Calculated properties

When ordered BaZr₀.₅Ti₀.₅O₃ (P4/mmm) is calculated with PBEsol, the computed direct gap Eg,dir is 2.011 eV.
When ordered Sn₀.₅Si₀.₅S₂ (I-4) is calculated with PET-OMat-S (machine-learned potential), the isotropic shear modulus μ (Hill approximation) is 10.76 GPa, the Young's modulus (Voigt–Reuss–Hill average) is 26.34 GPa, the single-crystal elastic constant C11 is 31.44 GPa, the single-crystal elastic constant C12 is -1.29 GPa, the single-crystal elastic constant C13 is 15.67 GPa and the single-crystal elastic constant C33 is 28.63 GPa.
We ran PBE0 on BiTiBaKO₆ (F-43m) (external pressure of 12 GPa) and found that its computed E_gap is 3.18 eV.
We ran rev-vdW-DF2 on ordered SnS₀.₇₅Se₀.₂₅Te (P3m1) (remark: doubtful: the average over energy may be far from the value at the Fermi level itself, and can even change the other way) and found that its electronic density of states near the Fermi level (within about 0.4 eV) is 0.429 states/eV per atom.
When a 2D slab of ordered SnSe₀.₅Te₀.₅ is calculated with GLLB-SC (remark: doubtful: the k-points may have missed a band edge, or a crossing of bands), the hole conductivity effective mass (directional harmonic mean) is 0.102 m_0.
We ran PBE on GaInS₃ (R32) and found that its computed direct gap Eg,dir is 0.367 eV. In the lab, GaInS3 (P61) shows a band gap of 2.73 eV (imaging spectroscopic ellipsometry).
When S (Pbam) is calculated with PBE, the crystal density is 1.996 g/cm3, the mean nearest-neighbor separation is 1.987 angstrom, the cell parameter along the b axis is 8.871 angstrom, the c lattice constant is 2.540 angstrom and the mean distance d_avg of the 6 nearest atoms from the S site is 2.851 angstrom. Measurements on S (S8 molecular solid, Fddd) find a density of 2.07 g/cm³ (298 K).
We ran PBEsol on Ag2In2SeTe3 (C2) (+2.4% biaxial strain in the (001) plane, other dimensions held) and found that its computed E_gap is 0.00 eV.
When AgLiClBr (P4/mmm) ((100) plane strained biaxially by -1.2%) is calculated with PBE0@PBE, the computed E_gap is 3.18 eV.
When InBNSb (Cm) is calculated with PBEsol (remark: doubtful: it relaxed to a cell whose proportions differ from the given one's by over 8%), the electronic density of states near the Fermi level (within about 0.2 eV) is 0.332 states/eV per atom and the Fermi-surface average of vF is 6.872 10⁵ m/s.
When wurtzite InP (P63mc) (+3.6% uniaxial strain along [0001]) is calculated with LDA, the atomic volume is 25.4 Å³ per atom. When unstrained InP (F-43m) is measured, the volume is 25.03 Å³/atom (diffraction).
When a 2D slab of ordered In₀.₇₅Ga₀.₂₅Se is calculated with GLLB-SC, the me* is 0.21 m_0.
We ran PBEsol on wurtzite LiI ((0001) plane strained biaxially by +2.4%) and found that its average electronic part of the relative permittivity is 3.151, its long-wavelength index of refraction (isotropic average) is 1.775 and its birefringence (ne − no) is 0.020. In the lab, unstrained LiI (Fm-3m) shows a refractive index of 1.906 (long-wavelength limit, n infinity). In the lab, unstrained LiI (phase not stated) shows an electronic permittivity of 3.8 (4 K).
When Ni₂Co₃Si₁₀ (C2/m) is calculated with GFN1-xTB (tight binding), the atomic volume is 14.1 Å³ per atom.
We ran LAK on AlYLa₂O₆ (P4/mmm) (remark: doubtful) and found that its hole conductivity effective mass (directional harmonic mean) is 0.691 m_0.
When InSi₂N (P6₃/mmc) is calculated with MACE-MPA-0 (machine-learned potential) (remark: doubtful: it relaxed to a cell whose proportions differ from the given one's by over 8%), the atomic volume is 17.6 Å³ per atom.